DFT-r2SCAN run on BN in F-43m (remark: without LO-TO splitting) finished: highest optical phonon frequency at Γ = 1044 cm^-1 [experiment: highest zone-centre phonon 1056 cm⁻¹ (zinc blende (cubic), Raman scattering)]
RPBE run on YBCO (Ba2YCu3O7) (remark: without LO-TO splitting) finished: highest optical phonon frequency at Γ = 535 cm^-1
SCAN run on delafossite copper(I) gallium oxide (remark: without LO-TO splitting) finished: highest optical phonon frequency at Γ = 719 cm^-1 [experiment: highest zone-centre phonon 729 cm⁻¹ (rhombohedral delafossite, Raman spectroscopy)]
PBEsol, harmonic, on the crystal relaxed again in that run on Ti2InC in P63/mmc (remark: without LO-TO splitting) finished: highest optical phonon frequency at Γ = 651 cm^-1
HSE06+D3 run on zinc-blende aluminum monophosphide (remark: without LO-TO splitting) finished: highest optical phonon frequency at Γ = 460 cm^-1 [experiment: zone-centre TO phonon 439 cm⁻¹ (sphalerite, 298 K)]
optB88-vdW run on zinc telluride (ZnTe) (remark: without LO-TO splitting) finished: highest optical phonon frequency at Γ = 170 cm^-1 [experiment: highest zone-centre phonon 177 cm⁻¹ (zinc blende, single crystal, 300 K, off-resonance Raman)]
DFT-PBEsol run on rock-salt potassium iodide (remark: without LO-TO splitting) finished: highest optical phonon frequency at Γ = 99 cm^-1 [experiment: KI (Fm-3m): highest zone-centre phonon 101 cm⁻¹ (film, far-infrared transmission)]
revTPSS run on Nb2CAs MAX phase (remark: without LO-TO splitting) finished: highest optical phonon frequency at Γ = 629 cm^-1
rVV10 run on MgFe2O4 in Imma (remark: without LO-TO splitting) finished: highest optical phonon frequency at Γ = 607 cm^-1
DFT (LDA) run on Sn4As3 in #166 (remark: without LO-TO splitting) finished: highest optical phonon frequency at Γ = 168 cm^-1 [experiment: Sn4As3 (R3m): highest zone-centre phonon 178 cm⁻¹ (single crystal, polarized Raman)]
r2SCANh run on tungsten tetrachloride oxide (WOCl4) in #79 (remark: without LO-TO splitting) finished: highest optical phonon frequency at Γ = 865 cm^-1
PET-MAD, harmonic, on a structure that the potential relaxed and DFT didn't run on 1T-ZrSe2 in P-3m1 (remark: without LO-TO splitting) finished: highest optical phonon frequency at Γ = 250 cm^-1
optB88-vdW run on terbium(III) phosphate (TbPO4) in #141 (remark: without LO-TO splitting) finished: highest optical phonon frequency at Γ = 1015 cm^-1 [experiment: highest zone-centre phonon 1048 cm⁻¹ (295 K, micro-Raman)]
vdW-DF3-opt2 run on ZrSnS3 in #62 (remark: without LO-TO splitting) finished: highest optical phonon frequency at Γ = 329 cm^-1 [experiment: highest zone-centre phonon 331.5 cm⁻¹ (single crystal, 5 K, Raman)]
revPBE+D3 run on 1T-zirconium disulphide (remark: without LO-TO splitting) finished: highest optical phonon frequency at Γ = 333 cm^-1 [experiment: highest zone-centre phonon 335 cm⁻¹ (Raman at room temperature)]
RPBE run on ceria (CeO2) in Fm-3m (remark: without LO-TO splitting) finished: highest optical phonon frequency at Γ = 404 cm^-1 [experiment: highest zone-centre phonon 464 cm⁻¹ (cubic fluorite, ceramic, 300 K, Raman scattering)]
vdW-DF2 run on ZnCo2O4 in Fd-3m (remark: without LO-TO splitting) finished: highest optical phonon frequency at Γ = 642 cm^-1 [experiment: ZnCo2O4 (spinel, Fd-3m): highest zone-centre phonon 686.31 cm⁻¹ (A1g, Raman-active modes only, cation-disordered electrodeposited film)]
r2SCAN+rVV10 run on spinel CdCr2O4 in Fd-3m (remark: without LO-TO splitting) finished: highest optical phonon frequency at Γ = 696 cm^-1 [experiment: highest zone-centre phonon 647 cm⁻¹ (cubic spinel, single crystal, 290 K, Raman scattering)]
optB86b-vdW run on zinc-blende gallium mononitride (remark: without LO-TO splitting) finished: highest optical phonon frequency at Γ = 529 cm^-1 [experiment: highest zone-centre phonon 552 cm⁻¹]
DFT-r2SCAN run on strontium iron arsenide (SrFe2As2) in #139 (remark: without LO-TO splitting) finished: highest optical phonon frequency at Γ = 256 cm^-1 [experiment: highest zone-centre phonon 264 cm⁻¹ (tetragonal ThCr2Si2 type, 300 K, polarized Raman scattering)]
vdW-DF-cx run on 3C-carborundum in #216 (remark: without LO-TO splitting) finished: highest optical phonon frequency at Γ = 783 cm^-1 [experiment: highest zone-centre phonon 797.5 cm⁻¹ (3C (zinc blende), 292 K, FTIR reflectance)]
PET-OMAD, harmonic, on a structure that the potential relaxed and DFT didn't run on zero-dimensional perovskite tetracesium lead hexabromide (remark: without LO-TO splitting) finished: highest optical phonon frequency at Γ = 120 cm^-1 [experiment: Cs4PbBr6 (R-3c): highest zone-centre phonon 126 cm⁻¹ (film, Raman spectroscopy)]
PET-OMat, harmonic, on a structure that the potential relaxed and DFT didn't run on rock-salt CrN in Fm-3m (remark: without LO-TO splitting) finished: highest optical phonon frequency at Γ = 190 cm^-1 [experiment: CrN (Fm-3m): highest zone-centre phonon 403 cm⁻¹ (film, 300 K, far-infrared ellipsometry)]
revPBE run on β-Bi2Mo2O9 (remark: without LO-TO splitting) finished: highest optical phonon frequency at Γ = 913 cm^-1
rVV10 run on cubic strontium dichloride (remark: without LO-TO splitting) finished: highest optical phonon frequency at Γ = 186 cm^-1
optB88-vdW run on Nb3Br8 in R-3m (remark: without LO-TO splitting) finished: highest optical phonon frequency at Γ = 297 cm^-1 [experiment: highest zone-centre phonon 310 cm⁻¹ (300 K, polarized Raman scattering)]
rVV10 run on mohite (dicopper tin trisulfide) (remark: without LO-TO splitting) finished: highest optical phonon frequency at Γ = 321 cm^-1
PBE+D3 run on Ti3GeC2 in P63/mmc (remark: without LO-TO splitting) finished: highest optical phonon frequency at Γ = 683 cm^-1 [experiment: highest zone-centre phonon 664 cm⁻¹ (highest Raman-active mode, A1g, Raman spectroscopy)]
DFT (LDA) run on brucite MDH in #164 (remark: without LO-TO splitting) finished: highest optical phonon frequency at Γ = 3639 cm^-1 [experiment: highest zone-centre phonon 3697 cm⁻¹ (brucite, powder, FTIR)]
revPBE run on vanadium aluminium carbide MAX phase in #194 (remark: without LO-TO splitting) finished: highest optical phonon frequency at Γ = 686 cm^-1
vdW-DF-cx run on RbClO3 in R3m (remark: without LO-TO splitting) finished: highest optical phonon frequency at Γ = 889 cm^-1
PET-OMAD, harmonic, on a structure that the potential relaxed and DFT didn't run on chalcopyrite zinc germanium diphosphide (remark: without LO-TO splitting) finished: highest optical phonon frequency at Γ = 385 cm^-1 [experiment: highest zone-centre phonon 399 cm⁻¹ (optical phonon spectroscopy)]